Calculated properties

We ran GGA-PBEsol on hexagonal close-packed Y (-0.75% biaxial strain in the (11-20) plane) and found that its density of states within about 0.2 eV of the Fermi level is 1.920 states/eV per atom, its mean Fermi velocity is 2.632 10⁵ m/s, its Drude plasma energy (mean over directions) is 4.168 eV, its resistivity times mean free path, ρλ (mean over directions) is 9.920 10⁻¹⁶ Ω m², its energy relative to the unstrained cell is 1.016 meV/atom and its mean in-plane stress, positive in tension is -0.672 GPa.

When rock-salt LiCl (Fm-3m) is calculated with GGA-PBE, the bulk modulus is 32 GPa. Measurements on LiCl (Fm-3m) find a bulk modulus of 31.53 GPa (rock salt, single crystal, from stiffness constants).

We ran MACE-MPA-0 (machine-learned potential) on zinc blende CdTe (F-43m, No. 216) (+3.6% biaxial strain in the (001) plane) and found that its volume is 37.4 Å³/atom. In experiments on unstrained CdTe (F-43m), the volume is 34.01 Å³/atom (diffraction).

When zinc blende GaAs (-2% biaxial strain in the (001) plane) is calculated with GGA-PBEsol, the volume is 22.2 Å³/atom. In experiments on unstrained GaAs (F-43m), the volume is 22.59 Å³/atom (diffraction).

We ran GGA-PBEsol on TiMoC (I-4m2, No. 119) and found that its elastic constant C33 is 275.5 GPa, its elastic constant C44 is 93.89 GPa, its Drude plasma energy (mean over directions) is 3.153 eV, its Drude plasma energy (in the basal plane) is 3.235 eV, its Drude plasma energy (along c) is 2.980 eV and its resistivity times mean free path, ρλ (mean over directions) is 14.77 10⁻¹⁶ Ω m².

We ran r²SCAN on Ta2GeSi3 (P4mm) and found that its phonon-limited resistivity at 300 K is 10.7 μΩ cm. In experiments on TaGe0.5Si1.5 (alloy, P6222), the resistivity is 73 μΩ cm (298 K).

We ran DFT-LDA on KLaS2 (R-3m) and found that its energy of formation is -2.02 eV/atom.

When TiWRuCu (P4mm, No. 99) is calculated with PET-OMAD-S (machine-learned potential), the elastic constant C44 is 116.3 GPa, the Poisson's ratio (Hill average) is 0.340, the longitudinal speed of sound in a polycrystal is 5.162 km/s, the transverse speed of sound in a polycrystal is 2.541 km/s and the elastic Debye temperature is 351.8 K.

When TiNbC (P3m1, No. 156) is calculated with DFT-LDA, the density of states within about 0.2 eV of the Fermi level is 0.966 states/eV per atom and the mean Fermi velocity is 2.629 10⁵ m/s.

We ran EAM (force field) on Fe3Ag (Pm-3m) and found that its volume is 13.8 Å³/atom.

We ran MS2 on BP (Fm-3m) and found that its density of states within about 0.2 eV of the Fermi level is 0.362 states/eV per atom, its mean Fermi velocity is 11.11 10⁵ m/s and its energy relative to the wurtzite structure is 1273 meV/atom.

We ran r²SCAN on NaCl-type RbI and found that its volume is 50.8 Å³/atom. In the lab, it shows a volume of 49.47 Å³/atom (diffraction).